DFT results

Ga4AlAsSb4 (Imm2) by DD-RSH-CAM → theoretical largest gap near EF 0.884 eV, theoretical HOMO-LUMO gap 0.884 eV
MgZn2SSe2 (I-4m2), Sb substitutional on Se, 1 in every 10 substituted by DFT (PBEsol) (remark: doubtful) → theoretical largest gap near EF 0.825 eV
CaMnF6 (Fm-3m), Fe substitutional on Mn, 1 in every 4 substituted by HSE06 hybrid DFT (remark: doubtful: the run may have ended in a false, metastable or unconverged electronic or spin state) → theoretical largest gap near EF 3.477 eV, theoretical HOMO-LUMO gap 3.477 eV, total spin moment per cell 11 Bohr magnetons, highest spin moment of any atom 2.863 Bohr magnetons
InGa4NAs4 (Cm), neutral antisite In on the Ga sublattice (site 1 of 4), simulation box of 30 atoms by B3PW91 → theoretical largest gap near EF 0.502 eV, theoretical HOMO-LUMO gap 0.502 eV
hexagonal YGaO3 (P6_3cm), Te substitutional on Ga, 1 in every 6 substituted by N12-SX (remark: doubtful: a missing or small moment may come from starting with too little spin, or none) → theoretical largest gap near EF 1.522 eV, theoretical HOMO-LUMO gap 0.000 eV, total spin moment per cell 0.000 Bohr magnetons, highest spin moment of any atom 0.000 Bohr magnetons
BaCu2Te2 (Pnma) by GW (G₀W₀@r²SCAN) → theoretical largest gap near EF 1.002 eV, theoretical HOMO-LUMO gap 1.002 eV
Ga3Al3P4Sb2 (Cm) by HSE06 hybrid DFT → theoretical largest gap near EF 1.450 eV, theoretical HOMO-LUMO gap 1.450 eV
SnPSe3 (Pc), Si substitutional on P (site 1 of 2), 1 in every 8 substituted by DFT (PBEsol) → theoretical largest gap near EF 1.118 eV, theoretical HOMO-LUMO gap 0.000 eV; vs experiment: undoped SnPSe3 (Pc): band gap 2.0 eV (77 K)
Li2TlSbBr6 (R-3), I substitutional on Br, 1 in every 18 substituted by HSE06 hybrid DFT → theoretical largest gap near EF 3.096 eV, theoretical HOMO-LUMO gap 3.096 eV
LiYW2O8 (P2/c) by HSE06 hybrid DFT → theoretical largest gap near EF 5.203 eV, theoretical HOMO-LUMO gap 5.203 eV
ordered Hg0.2Zn0.8S0.6Se0.4 (Imm2), neutral antisite Se on the S sublattice (site 3 of 3), simulation box of 30 atoms by GAM → theoretical largest gap near EF 1.361 eV, theoretical HOMO-LUMO gap 1.361 eV
BaSn5Te6 (C2/m), neutral vacancy on the Te sublattice (site 2 of 2), simulation box of 36 atoms by r2SCAN meta-GGA → theoretical largest gap near EF 0.693 eV, theoretical HOMO-LUMO gap 0.693 eV
K2Ag2GeSe4 (Fddd), Rb substitutional on K, 1 in every 8 substituted by DFT (PBEsol) → theoretical largest gap near EF 0.982 eV, theoretical HOMO-LUMO gap 0.982 eV; vs experiment: undoped K2Ag2GeSe4 (orthorhombic): band gap 2.0 eV
tetragonal YNbO4 by DD-r²SCANH → theoretical largest gap near EF 6.494 eV, theoretical HOMO-LUMO gap 6.494 eV; vs experiment: YNbO4 (C2/c): optical gap 4.1 eV (absorbance spectrum)
SrSc2TiO6 (Pmn2_1), neutral vacancy on the O sublattice (site 1 of 4), simulation box of 40 atoms by HSE06 hybrid DFT → theoretical largest gap near EF 3.259 eV, theoretical HOMO-LUMO gap 1.407 eV
Mg2CdZnS4 (I-42m) by r²SCAN+D3(BJ)-ATM → theoretical largest gap near EF 2.956 eV, theoretical HOMO-LUMO gap 2.956 eV
KAgCdSe2 (P-1), Bi substitutional on Se, 1 in every 12 substituted by HSE06 hybrid DFT → theoretical largest gap near EF 0.873 eV, theoretical HOMO-LUMO gap 0.843 eV, total spin moment per cell 1 Bohr magnetons, highest spin moment of any atom 0.287 Bohr magnetons
defect chalcopyrite ZnAl2Te4, Cd substitutional on Zn, 1 in every 5 substituted by DD-PBE0 → theoretical largest gap near EF 2.390 eV, theoretical HOMO-LUMO gap 2.390 eV
Zn2SnSiN4 (I-4), neutral Sn vacancy, 40-atom cell by DFT (PBEsol) (remark: doubtful) → theoretical largest gap near EF 0.580 eV
Ge3N4 (I4_1/amd) by DFT (PBEsol) → theoretical largest gap near EF 2.116 eV, theoretical HOMO-LUMO gap 2.116 eV
In2Ga2Al3N7 (R3m), neutral vacancy on the In sublattice (site 1 of 2), simulation box of 42 atoms by r²SCANh → theoretical largest gap near EF 0.690 eV, theoretical HOMO-LUMO gap 0.690 eV, total spin moment per cell 3 Bohr magnetons, highest spin moment of any atom 0.624 Bohr magnetons
KSb2Se4 (P-1) by HSE06 hybrid DFT → theoretical largest gap near EF 1.499 eV, theoretical HOMO-LUMO gap 1.499 eV
Sr2ZnTe2F2 (P-4m2), Cl substitutional on F (site 2 of 2), 1 in every 8 substituted by r²SCAN0 → theoretical largest gap near EF 3.592 eV, theoretical HOMO-LUMO gap 3.592 eV
CaZnAsCl, Se substitutional on Cl in a sheet, 1 in every 8 substituted by HSE06 hybrid DFT → theoretical largest gap near EF 1.637 eV, theoretical HOMO-LUMO gap 0.000 eV